When monoclinic Se1 Te1 W1 in Cm is calculated with HSE06 hybrid DFT, the calculated band gap is 1.42 eV.
When monoclinic Ga2 In1 Rb1 in C2 is calculated with r2SCAN meta-GGA, the calculated band gap is 0.43 eV.
We ran r²SCAN+rVV10 on NaVSi2O6 in C2/c and found that its largest atomic moment is 1.49 μB, its magnetisation is 0.00 T and its lead of parallel spins over the best other order is -14 meV per magnetic atom.
When Hg2P2Se6 in C2/c is calculated with HSE06+D3, the formation energy is -0.20 eV per atom.
We ran r2SCAN meta-GGA on triclinic Al3 Mg1 N5 Si1 in P1 and found that its formation energy is -1.51 eV per atom.
When CoOsSbO6 in P42nm is calculated with r2SCAN meta-GGA, the formation energy is -1.31 eV per atom.
When rhombohedral F6 S1 Sn4 in R3 is calculated with rev-vdW-DF2, the magnetic moment is 0.00 μB per atom.
We ran r2SCAN meta-GGA on orthorhombic B1 Mo1 W1 in Cmcm and found that its density is 13.17 g/cm³, its energy above competing phases is 41 meV/atom, its cohesive energy is 6.91 eV/atom and its states at Fermi level is 0.38 per eV per atom.
We ran r²SCAN+rVV10 on Fe2CoPt in P4/mmm and found that its largest atomic moment is 3.17 μB, its magnetisation is 0.00 T, its size of the spin polarisation at Fermi level is 0.0 % and its lead of parallel spins over the best other order is -4 meV per magnetic atom.
When orthorhombic Cd1 Cs1 Se3 Y1 in Cmcm is calculated with HSE06 hybrid DFT, the calculated least direct gap is 3.10 eV. When Cd1 Cs1 Se3 Y1 (Cmcm) is measured, the optical gap is 2.54 eV (for light along the 11.1 Å axis, at an unstated temperature, by optical absorption, on a single crystal).
We ran r2SCAN meta-GGA on tetragonal Cu1 Ga1 Li2 P2 in I-42d and found that its magnetic moment is 0.00 μB per atom.
We ran r2SCAN meta-GGA on Sr2MgIrO6 in I4/m and found that its largest atomic moment is 1.12 μB, its magnetisation is 0.00 T and its lead of parallel spins over the best other order is -81 meV per magnetic atom.
When tetragonal Au2 Cd1 Si1 Te4 in I-4 is calculated with HSE06 hybrid DFT, the calculated band gap is 0.56 eV.
When Rb3NaW2O8 in P-3m1 is calculated with r2SCAN meta-GGA, the formation energy is -2.36 eV per atom.
We ran r2SCAN meta-GGA on orthorhombic La1 Na1 O4 Pb1 in Pmc21 and found that its calculated least direct gap is 1.98 eV.
When rhombohedral O12 Pb2 Pt5 in R-3 is calculated with r²SCAN+rVV10, the magnetic moment is 0.00 μB per atom.
When K4CuO2Br2 in Ibam is calculated with r2SCAN meta-GGA, the formation energy is -1.48 eV per atom.
We ran r²SCAN+U on CaCo2O4 in P2/m (no spin) and found that its bulk modulus is 165 GPa.
When hexagonal Ga1 La1 Zn1 in P63mc is calculated with GGA-PBE, the magnetic moment is 0.00 μB per atom.
We ran the RPA on the volume (on PBEsol's orbitals) on tetragonal Cu1 Li3 O3 in P42/mnm and found that its volume by the RPA is 9.74 Å³ per atom.
We ran HSE06 hybrid DFT on tetragonal Na1 S2 Sc1 in I41/amd and found that its calculated least direct gap is 2.50 eV.
When trigonal H1 Mn2 in P-3m1 is calculated with GGA-PBE, the density is 7.94 g/cm³, the energy above competing phases is -18 meV/atom, the cohesive energy is 3.40 eV/atom and the states at Fermi level is 0.75 per eV per atom.
When tetragonal Pd2 Si2 Y1 in I4/mmm is calculated with r2SCAN meta-GGA, the shear modulus is 59 GPa and the Young's modulus is 157 GPa.
When Cu2O(AsO4) in C2/m is calculated with r2SCAN meta-GGA, the formation energy is -0.91 eV per atom.